- MgS (F-43m): rVV10 (remark: without LO-TO splitting) top optical phonon 327 cm⁻¹ [measured: MgS (Fm-3m): highest zone-centre phonon 240 cm⁻¹ (infrared spectroscopy)]
- ZrRu6Si6 (P6/mmm): MACE-MPA-0 (machine-learned potential) (remark: without LO-TO splitting) top optical phonon 382 cm⁻¹
- GeSi3 (R3m), at 1.5 GPa: Tersoff (force field) (remark: without LO-TO splitting) top optical phonon 529 cm⁻¹ [measured: Si0.75Ge0.25 (diamond-type random alloy, Fd-3m): highest zone-centre phonon 502 cm⁻¹ (film, 300 K, Raman scattering)]
- Ge3Sn3N8 (Pm): PET-OMat-S (machine-learned potential) (remark: without LO-TO splitting) top optical phonon 828 cm⁻¹
- CdSiN2 (R3m): DFT-PBE (remark: without LO-TO splitting) top optical phonon 1042 cm⁻¹
- PdAl2 (Fm-3m): EAM (force field) (remark: without LO-TO splitting) top optical phonon 210 cm⁻¹
- Cu2AuAl (Fm-3m): MACE-MPA-0 (machine-learned potential) (remark: without LO-TO splitting) top optical phonon 231 cm⁻¹
- CaMgCl4 (C2/m): PET-OMAD-S+D3(BJ) (machine-learned potential) (remark: without LO-TO splitting) top optical phonon 322 cm⁻¹
- hafnium silicon telluride, 2D sheet: DFT-PBEsol (remark: without LO-TO splitting) top optical phonon 319 cm⁻¹
- yttrium orthotantalate (P-4m2): DFT-PBEsol (remark: without LO-TO splitting) top optical phonon 664 cm⁻¹ [measured: YTaO4 (M fergusonite (monoclinic)): highest zone-centre phonon 825 cm⁻¹ (Raman-active modes only, Raman spectroscopy)]
- MnCo3 (P4/mmm): PET-OMat-S (machine-learned potential) (remark: without LO-TO splitting) top optical phonon 260 cm⁻¹
- gallium monoarsenide, -2% biaxial strain in the (001) plane: SevenNet-0 (machine-learned potential) (remark: without LO-TO splitting) top optical phonon 222 cm⁻¹ [measured: unstrained GaAs (F-43m): highest zone-centre phonon 269 cm⁻¹ (far-infrared ellipsometry)]